{"formula": "Mo3RhAl4", "sg": "Cmmm", "case": "at the lattice parameters of Ru3RhAl4", "xc": "HISS", "electronic density of states near the Fermi level (within about 0.2 eV) [states/eV per atom]": 0.377}
{"formula": "Sc4Ga2N", "sg": "I4/mmm", "xc": "rVV10", "calculated band-gap energy [eV]": 0.0}
{"formula": "KY2BiO6", "sg": "R3", "case": "at 8 GPa", "xc": "TM", "mean atomic volume [Å^3/atom]": 15}
{"formula": "YAlN2", "sg": "P3m1", "case": "-1.5% [1-100] uniaxial strain", "xc": "DFT-LDA", "E(ε) − E(0) [meV atom⁻¹]": 1.251, "applied uniaxial stress (σ > 0 for tension) [GPa]": -1.947}
{"formula": "BeZnGeTe4", "sg": "I-4", "xc": "PET-MAD-S 1.6 (machine-learned potential)", "polycrystalline shear modulus in the Voigt-Reuss-Hill approximation [GPa]": 24.84, "VRH-averaged elastic modulus E [GPa]": 60.69, "C11 [GPa]": 57.04, "C12 [GPa]": 24.02, "C13 [GPa]": 26.37, "C33 [GPa]": 59.79}
{"formula": "L12 TaCo3", "xc": "r2SCAN+rVV10", "electronic density of states near the Fermi level (within about 0.4 eV) [states/eV per atom]": 0.829}
{"formula": "KAgZrF6", "sg": "P312", "case": "at 5 GPa", "xc": "GGA-PBEsol", "min. optical phonon freq. at Γ (imag. as negative) [cm⁻¹]": -67.77, "average ε∞": 2.394, "direction-averaged n(0)": 1.547, "refractive index difference ne − no": -0.085}
{"formula": "ordered MnAs1.5P2.5", "sg": "P1", "xc": "HSE", "formation energy from the elements [eV per atom]": 0.0}
{"formula": "AlNbO4", "sg": "F-43m", "xc": "r2SCAN-L", "formation energy from the elements [eV per atom]": -2.9}
{"formula": "Na3ZnF6", "sg": "C2/m", "xc": "GGA-PBEsol", "bulk modulus B [GPa]": 47}
{"formula": "FeB2", "sg": "Pnma", "case": "at 15 GPa", "xc": "GGA-PBEsol", "mean atomic volume [Å^3/atom]": 7, "measured": "FeB2 (P6/mmm) at ambient pressure: volume = 8.12 Å³/atom (diffraction)"}
{"formula": "Ti4ZnCoN2", "sg": "Amm2", "case": "+2.4% biaxial (010) strain at constant perpendicular cell length", "xc": "BEEF-vdW", "electronic density of states near the Fermi level (within about 0.2 eV) [states/eV per atom]": 0.647}